{"formula": "NiIn₂ (1 0 0) surface", "sg": "I4/mcm", "case": "9.5 Å slab", "xc": "DFT (PBEsol)", "nearest-neighbor distance averaged over all atoms [Å]": 2.605, "distance between the top and bottom atomic planes of the slab [Å]": 8.496, "smallest interatomic separation [Å]": 2.601}
{"formula": "RuRh (112̄0) surface", "sg": "R3̄m", "case": "8.1 Å slab", "xc": "DFT (PBE)", "work function φ [eV]": 4.37}
{"formula": "ordered Sn₀.₁₂₅Si₀.₃₇₅Ge₀.₅", "sg": "Amm2", "case": "neutral native Sn interstitial (Snᵢ), 32-atom cell, chemical potentials of the pure elements", "xc": "DFT (PBEsol)", "remark": "doubtful", "E_f [eV]": 2.82}
{"formula": "GaP", "sg": "I4̄m2", "case": "substitutional Ge on the Ga site (Ge_Ga), +1.2% biaxial strain in the (001) plane, 1/16 doping", "xc": "DFT (PBE)", "unit-cell parameter a [Å]": 3.938, "unit-cell parameter c [Å]": 5.479, "average of the 4 shortest interatomic distances from the doping site [Å]": 2.443, "relative change in mean atomic volume [%]": 0.502}
{"formula": "YTaSi₂", "sg": "Pmc2₁", "xc": "RPBE", "D(E) averaged from about 0.2 eV below to about 0.2 eV above EF [states/eV per atom]": 0.268}
{"formula": "ordered Mg₀.₆Zn₀.₄O", "sg": "R3̄m", "case": "neutral Zn vacancy (V_Zn), 40-site supercell", "xc": "DFT-LDA", "calculated largest eigenvalue gap in the neighborhood of the Fermi level [eV]": 3.021, "calculated E_LUMO − E_HOMO [eV]": 0.000}
{"formula": "beta-tin Si", "sg": "I41/amd", "case": "neutral O interstitial, 32-atom cell, from the pure elements", "xc": "DFT-LDA", "remark": "doubtful: it includes the strain energy of another functional's geometry", "E_f [eV]": -2.52}
{"formula": "MoTe2", "case": "sheet", "xc": "DFT (PBEsol)", "unit-cell parameter a [Å]": 3.492, "z_max − z_min of the atomic positions [Å]": 3.607}
{"formula": "HfZrN₂Cl₂", "sg": "R3m", "xc": "DFT (PBE)", "remark": "doubtful: it includes the strain energy of another functional's geometry", "ΔEf [eV per atom]": -1.96}
{"formula": "TaSnS₂", "sg": "P6₃/mmc", "xc": "r²SCAN+rVV10", "calculated VBM–CBM gap [eV]": 0.00, "lab value": "band gap = 0 eV (a metal, no gap)"}
{"formula": "Sn₂SiGeO₈", "sg": "Pmmm", "xc": "HSEsol", "remark": "doubtful: it includes the strain energy of another functional's geometry", "E_mix (ref. SnGeO₄ and SnSiO₄, both Pmmm) [meV per atom]": -1.794}
{"formula": "Cu3Au-type NbIr₃", "xc": "DFT (PBE)", "unit-cell parameter a [Å]": 3.920, "density [g/cm³]": 18.45, "nearest-neighbor distance averaged over all atoms [Å]": 2.772, "smallest interatomic separation [Å]": 2.772, "lab value": "a = 3.893 Å (diffraction), density = 18.8 g/cm³ (L12)"}
{"formula": "α-quartz SiO₂ (0001) surface", "case": "10.9 Å slab", "xc": "HSE06@PBE", "calculated minimum direct band gap [eV]": 5.723, "lab value": "bulk SiO2 (P42/mnm): optical gap = 8.75 eV (single crystal, 290 K, optical absorption threshold)"}
{"formula": "MoGe₂ (1 0 0) surface", "sg": "Pnma", "case": "9.5 Å slab", "xc": "DFT-LDA", "D(E) averaged from about 0.2 eV below to about 0.2 eV above EF [states/eV per atom]": 0.583}
{"formula": "NaPtInPb (1 1 0) surface", "sg": "F4̄3m", "case": "4.9 Å slab", "xc": "DFT-LDA", "remark": "doubtful: it includes the strain energy of another functional's geometry", "γ_surf [J/m2]": 0.41}
{"formula": "Sc₄AlInN₆", "sg": "C2/m", "case": "substitutional Ti on the Sc site (Ti_Sc) (site 1 of 2), substitution level 1/8", "xc": "r²SCAN+rVV10", "calculated largest eigenvalue gap in the neighborhood of the Fermi level [eV]": 1.081, "calculated E_LUMO − E_HOMO [eV]": 0.000}
{"formula": "Sn3SeTe2", "sg": "P-3m1", "case": "neutral Te interstitial, 24-atom cell", "xc": "DFT (PBEsol)", "maximum atomic displacement in the host lattice [Å]": 0.812}
{"formula": "Ta2Co", "sg": "I4/mcm", "case": "(101) surface, 9.7 Å film", "xc": "PET-OMat-S (machine-learned potential)", "γ_surf [J/m2]": 2.61}
{"formula": "ZrS₂", "sg": "P2₁/c", "xc": "r2SCAN meta-GGA", "calculated minimum direct band gap [eV]": 1.209}
{"formula": "rhombohedral Bi", "sg": "R-3m", "case": "(11-20) surface, 6.9 Å film", "xc": "PBEsol+D3(BJ)", "electron affinity [eV]": 4.33}
{"formula": "Sb₂Te₃", "sg": "C2/m", "xc": "r2SCAN meta-GGA", "calculated VBM–CBM gap [eV]": 0.19, "lab value": "Sb2Te3 (rhombohedral, R-3m): band gap = 0.3 eV"}
{"formula": "ordered W₀.₅Mo₀.₅Se₂", "sg": "C2/m", "case": "2D form, 1 ML", "xc": "HSEsol", "electron affinity [eV]": 3.75}
{"formula": "KSbSe₂ (0 0 1) surface", "sg": "P2/c", "case": "12.5 Å slab", "xc": "HSE06@PBE", "remark": "doubtful: the step to a band edge, which was taken from another method's bands, may not hold here", "ionisation energy [eV]": 5.28}
{"formula": "TiTaRu2", "sg": "P4/mmm", "xc": "PET-OMat-S (machine-learned potential)", "lowest optical-branch frequency at the BZ center (negative for an imaginary mode) [cm⁻¹]": 126.2}
{"formula": "InGaPAs (0 1 0) surface", "sg": "Cm", "case": "8.2 Å slab", "xc": "r2SCAN meta-GGA", "γ_surf [J/m2]": 0.55}
{"formula": "MoNiSi (1 1 0) surface", "sg": "F4̄3m", "case": "4.0 Å slab", "xc": "PET-OMat-S (machine-learned potential)", "γ_surf [J/m2]": 1.65}
{"formula": "WP (1 1 0) surface", "sg": "I4₁md", "case": "4.5 Å slab", "xc": "DFT (PBEsol)", "work function φ [eV]": 4.94}
{"formula": "MoP₂ (0 1 0) surface", "sg": "Cmc2₁", "case": "5.6 Å slab", "xc": "r2SCAN meta-GGA", "D(E) averaged from about 0.2 eV below to about 0.2 eV above EF [states/eV per atom]": 0.501}
{"formula": "Ta2Sn4S10TeSe", "case": "sheet", "xc": "r2SCAN meta-GGA", "D(E) averaged from about 0.4 eV below to about 0.4 eV above EF [states/eV per atom]": 0.208, "mixing energy relative to isostructural TaSn₂S₅Se and TaSn₂S₅Te sheets [meV per atom]": 0.348}
{"formula": "Al₂Cu", "case": "thin (001)-oriented layer, ~13 Å thick ({111} of the parent cubic lattice), outermost Cu replaced by Rh", "xc": "r2SCAN meta-GGA", "D(E) averaged from about 0.2 eV below to about 0.2 eV above EF [states/eV per atom]": 0.377}
{"formula": "GaAl2N3", "sg": "P3m1", "case": "Sn substituting for Ga, 1 in 4", "xc": "RPBE", "remark": "doubtful", "net spin magnetization integrated over the cell [μB]": 0.487, "largest on-site spin moment [μB]": 0.064}
{"formula": "InGaAlP₃", "sg": "P3m1", "case": "neutral P vacancy (V_P) (next to 1 Al and 3 Ga), 24-atom cell, chemical potentials of the pure elements", "xc": "revPBE", "remark": "doubtful: it includes the strain energy of another functional's geometry", "E_f [eV]": 2.91}